Calculated properties

- KYC4(010) surface in C2/m, 7.7 Å film: GGA-PBE electron affinity 3.04 eV
- TiTaCo2Si2(100) surface in Pmn21, 7.3 Å film: rSCAN (remark: doubtful: it includes the strain energy of another functional's geometry) surface energy 3.05 J/m2
- IrRh2Sn in I4/mmm: GGA-PBE (remark: doubtful) density of states within about 0.4 eV of the Fermi level 0.960 states/eV per atom
- TiGe2, (010) slab, about 11 Å thick, with Si for the outermost Ge: GGA-PBEsol work function 4.66 eV
- AuInTe2(11-20) surface in P3m1, 9.1 Å film: GGA-PBEsol electron affinity 4.22 eV
- WSeS in C2/m, free-standing 2D crystal, 2 layers: PBE0@PBE ionization energy 5.64 eV
- Zr2Pt3S2Se8 in P-3m1, S-site Br, 1 in 6: PBE+D3(BJ) lattice constant a 3.718 Å, lattice constant c 27.18 Å, mean distance from the doped site to its 3 nearest neighbours 2.836 Å, change in volume per atom 1.021 %
- SiGeC2(100) surface in P-4m2, 4.7 Å film, hydrogen-capped: LDA computed band gap 2.63 eV
- MgAg2SiS4 in I-4, neutral Si self-interstitial, 32-atom cell: GGA-PBEsol largest shift of a host atom 1.560 Å
- BaPbMoWO8 in I-4: r²SCAN mean electron effective mass 2.01 m_e
- Ga2AlAsSb2(100) surface in Imm2, 6.4 Å film: GGA-PBE surface energy 0.54 J/m2
- In2PSb in Cm: mBJ mean electron effective mass 0.04 m_e
- orthorhombic GeS, free-standing 2D crystal, 4 layers: TPSS electron affinity 3.50 eV; vs experimental value: GeS (Pnma): electron affinity = 4.11 eV (photoemission ionisation energy minus band gap)
- Ge3Si3N8 in R-3m, N-site C (next to 2 Ge and 2 Si), 1 in 16: revPBE+D3(BJ) (remark: doubtful: it includes the strain energy of another functional's geometry) substitution energy 3.60 eV
- GaAlN2(11-20) surface in P3m1, 7.9 Å film: HSE06@PBE electron affinity 3.15 eV
- Al2SbAs in P-4m2: HSE06@PBE computed widest gap near the Fermi level 1.295 eV, computed gap between filled and empty levels 1.295 eV